Simulation summary

PBEsol run on rhombohedral Ba₂CoB₆O₁₂ [R3̄] finished: formation enthalpy = -2.48 eV atom⁻¹
r2SCAN run on Ba2SbVO6 [Amm2] finished: formation enthalpy = -2.56 eV atom⁻¹
PBEsol run on GaInY2As4 [P4/mmm] finished: formation enthalpy = -0.68 eV atom⁻¹
r2SCAN run on monoclinic CuCdZn₄O₆ [Cm] (remark: doubtful: it includes the strain energy of another functional's geometry) finished: formation enthalpy = -1.32 eV atom⁻¹
PBEsol run on orthorhombic IrPdGeSi [Pmn2₁] finished: formation enthalpy = -0.57 eV atom⁻¹
PBE+D3 run on orthorhombic Ca₂InGe [Fmmm] finished: formation enthalpy = -0.58 eV atom⁻¹
MS2 run on LaFeO3 [Pm-3m] (remark: doubtful: it includes the strain energy of another functional's geometry) finished: formation enthalpy = -2.62 eV atom⁻¹; vs expt.: LaFeO3 (Pnma): formation enthalpy = -1351 kJ/mol, or -2.801 eV/atom (compiled experimental thermochemistry)
PBE run on rhombohedral sodium bismuth sulfide [R3̄m] finished: formation enthalpy = -0.74 eV atom⁻¹
optB88-vdW run on orthorhombic NbIrSi [Pnma] finished: formation enthalpy = -0.78 eV atom⁻¹
PBEsol run on orthorhombic ZrNb₇N₈ [Cmmm] finished: formation enthalpy = -1.31 eV atom⁻¹
PBE+D3(BJ) run on Cd2SbCl [R3m] finished: formation enthalpy = -0.26 eV atom⁻¹
PW91 run on tetragonal Sb₂Sc₅N₇ [I4̄m2] finished: formation enthalpy = -1.08 eV atom⁻¹